{"formula": "ZrSiC2 (10-10)", "sg": "P6_3mc", "case": "8.5 Å slab", "xc": "DFT-PBEsol", "E_surf [J/m2]": 1.30}
{"formula": "cadmium monoxide", "sg": "P4_2/mmc", "xc": "DFT-r2SCAN", "mean atomic volume [Å3/atom]": 16.0, "expt.": "CdO (Fm-3m): volume 12.94 Å³/atom (diffraction)"}
{"formula": "SnHfS4 (110)", "sg": "Imma", "case": "10.2 Å slab", "xc": "DFT-PBEsol", "E_surf [J/m2]": 0.42}
{"formula": "SnSiO4", "sg": "C2221", "case": "(110) surface, 15.3 Å film", "xc": "DFT-PBEsol", "average distance from each atom to its closest neighbor [Å]": 1.688, "extent of the slab's atomic coordinates along the surface normal [Å]": 13.22, "shortest interatomic distance d_min [Å]": 1.601}
{"formula": "Ti2CN", "sg": "R-3m", "case": "point defect Vac_N (q = 0), periodic cell with 32 atoms", "xc": "r²SCAN+rVV10", "density of states N(E) averaged over approximately E_F ± 0.4 eV [states/eV per atom]": 0.320}
{"formula": "EuBaSi4", "sg": "P-3m1", "case": "point defect Vac_Ba (q = 0), periodic cell with 24 atoms", "xc": "DFT-PBE", "mean outward relaxation of the nearest neighbours around the defect [Å]": -0.046, "largest atomic shift in the host crystal [Å]": 0.048}
{"formula": "anti-CdCl2-type dicesium oxide", "xc": "HSE06@PBE", "theoretical bandgap [eV]": 2.27, "expt.": "band gap 2.0 eV"}
{"formula": "In3GaSe4", "sg": "Pm", "xc": "MACE-MPA-0+D3(BJ) (machine-learned potential)", "formation enthalpy [eV/atom]": -0.52}
{"formula": "TiZr2HfO8", "sg": "Pm", "case": "point defect H_i (q = 0), periodic cell with 24 atoms", "xc": "DFT-HSE06", "theoretical largest energy gap near the Fermi level [eV]": 3.367, "theoretical E_gap (HOMO-LUMO) [eV]": 1.065, "total spin magnetic moment of the cell [μ_B]": 1, "maximum site-projected spin moment [μ_B]": 0.839}
{"formula": "GaInO3", "sg": "R-3", "xc": "DFT-PBE", "cell parameter a [Å]": 5.305, "c lattice constant [Å]": 14.31}
{"formula": "ThAsTe", "sg": "P4/nmm", "xc": "DFT (LDA)", "density of states N(E) averaged over approximately E_F ± 0.4 eV [states/eV per atom]": 0.298}
{"formula": "Ga5P4As", "sg": "Cm", "case": "point defect Sn_Ga (site 2 of 5), 1 in every 15 substituted", "xc": "rSCAN", "remark": "doubtful: it includes the strain energy of another functional's geometry", "ΔE_sub [eV]": 2.09}